DFT results

Task: estimate the rVV10 result for the neutral sulfur self-interstitial in Pt5S4Se6 (P-3m1, no. 164) (supercell size: 45 atoms, reference: pure elements).
Answer: formation energy E_f 1.27 eV

Q: What does r2SCAN+SOC give for AuCu4Zn4 (I4/mmm, no. 139)?
A: The density of electronic states g(E) within roughly 0.4 eV on either side of the Fermi level is 0.277 states/eV per atom.

Task: estimate the rev-vdW-DF2 result for ScFe2SiC (Cmcm, no. 63).
Answer: density of electronic states g(E) within roughly 0.4 eV on either side of the Fermi level 0.852 states/eV per atom

Q: What does DFT-PBEsol give for a neutral vacancy on the silver sublattice in CsAgSiAs2 (C2/m, no. 12) (cell size N_atoms = 30)?
A: The computed width of the largest electronic gap close to EF is 0.451 eV and the computed gap between the highest occupied and lowest unoccupied levels is 0.000 eV.

Task: estimate the DFT-PBEsol result for Ru3Ir3Co (R3m, no. 160).
Answer: magnetic moment per atom 0.23 μB per atom

Q: What does MACE-MPA-0 (machine-learned potential) give for substitutional lithium on the manganese site in MnFeCo2Ni4 (P-4m2, no. 115) (1 out of 4)?
A: The substitution energy E_sub is 0.61 eV.

Task: estimate the hybrid DFT (HSE06) result for substitutional nickel on the iron site in FeAl6 (Cmcm, no. 63) (1 out of 4).
Answer: density of electronic states g(E) within roughly 0.4 eV on either side of the Fermi level 0.292 states/eV per atom

Task: estimate the hybrid DFT (HSE06) result for Sn substituting for Sb (site 6 of 7) in In2Al6AsSb7 (P3m1) (1 in 28) (remark: doubtful).
Answer: total magnetic moment per cell 0.000 μB and maximum atom-resolved spin moment 0.000 μB

Task: estimate the DFT-PBEsol result for the (100) surface of AgCuTeO (P4/nmm) (7.5 Å film) (remark: doubtful: this method may have relaxed the cell to another structure than the given one).
Answer: workfunction 5.03 eV

Task: estimate the DFT-PBEsol result for BaAg2Al (R-3m, no. 166).
Answer: elastic constant C13 22.69 GPa, elastic constant C33 66.87 GPa, elastic constant C44 10.74 GPa, νH 0.313, polycrystalline longitudinal sound velocity 3.450 km s⁻¹ and transverse sound velocity vt of the polycrystalline aggregate 1.799 km s⁻¹

Task: estimate the rVV10 result for a (0 0 1)-oriented NaGaAs surface (C2/m, no. 12) (t_film = 7.1 Å).
Answer: ionization potential 3.38 eV

Q: What does hybrid DFT (HSE06) give for neutral antisite palladium on the rhodium sublattice in LaRhPdGa2 (P4/nmm, no. 129) (cell size N_atoms = 30)?
A: The density of electronic states g(E) within roughly 0.4 eV on either side of the Fermi level is 0.453 states/eV per atom.

Task: estimate the hybrid DFT (HSE06) result for neutral hydrogen at an interstitial site in CaAg2IrF8 (P2/m, no. 10) (cell size N_atoms = 36).
Answer: density of electronic states g(E) within roughly 0.4 eV on either side of the Fermi level 0.016 states/eV per atom, total magnetic moment per cell 4 μB and maximum atom-resolved spin moment 0.623 μB

Task: estimate the optB88-vdW result for a neutral vacancy on the titanium sublattice in CaTiIr2Ge (I-4m2, no. 119) (cell size N_atoms = 25).
Answer: density of electronic states g(E) within roughly 0.4 eV on either side of the Fermi level 0.620 states/eV per atom

Q: What does hybrid DFT (HSE06) give for a neutral vacancy on the beryllium sublattice (11-fold site) in Be4B (P4/nmm, no. 129) (40-atom supercell, B-rich conditions) (remark: doubtful: it includes the strain energy of another functional's geometry)?
A: The formation energy E_f is 1.09 eV.

Q: What does DFT-PBEsol give for substitutional nickel on the copper site in Hf4CuP (P4/mcc, no. 124) (1 out of 4)?
A: The density of electronic states g(E) within roughly 0.4 eV on either side of the Fermi level is 0.821 states/eV per atom.

Task: estimate the hybrid DFT (HSE06) result for a (1 1 0)-oriented SrSbO2Cl surface (P21/m, no. 11) (t_film = 10.5 Å).
Answer: computed direct band gap 4.298 eV

Q: What does WC give for beta-MnO2 (P42/mnm, no. 136)?
A: The density of electronic states g(E) within roughly 0.4 eV on either side of the Fermi level is 0.265 states/eV per atom and the maximum atom-resolved spin moment is 2.465 μB.
Experimentally, MnO2 (P42/mnm) has an ordered moment of 2.34 μB (for Mn).

Q: What does DFT (LDA) give for a neutral vacancy on the sulfur sublattice in antifluorite Li2S (Fm-3m, no. 225) (48-atom supercell, S-rich conditions) (remark: doubtful: it includes the strain energy of another functional's geometry)?
A: The formation energy E_f is 4.94 eV.

Q: What does PET-OMat-S (machine-learned potential) give for a (11-20)-oriented Y2SnC surface (P63/mmc, no. 194) (t_film = 7.2 Å)?
A: The surface formation energy is 0.85 J/m^2.

Task: estimate the hybrid DFT (HSE06) result for FeSi-type RuGe.
Answer: computed energy gap 0.64 eV
Measurements on it find a band gap of 0.15 eV (B20 cubic, ceramic, electrical resistivity).

Task: estimate the MACE-MPA-0 (machine-learned potential) result for Ca5Ag4Zn (P4/mmm, no. 123) (remark: without LO-TO splitting).
Answer: top zone-centre optical mode 157 cm^-1

Q: What does hybrid DFT (HSE06) give for Y2TaNbN4O2 (Pm)?
A: The hole eff. mass (directional harmonic avg.) is 0.880 m_0, the Hill shear modulus is 72.85 GPa, the E_VRH is 192.8 GPa, the alloy formation enthalpy from the Pmc21 parent compounds YNbN2O and YTaN2O is 0.495 meV atom⁻¹, the νH is 0.324 and the polycrystalline longitudinal sound velocity is 6.348 km s⁻¹.

Task: estimate the HSEsol result for a nanosheet of ZrSn2Se6.
Answer: electron affinity 5.73 eV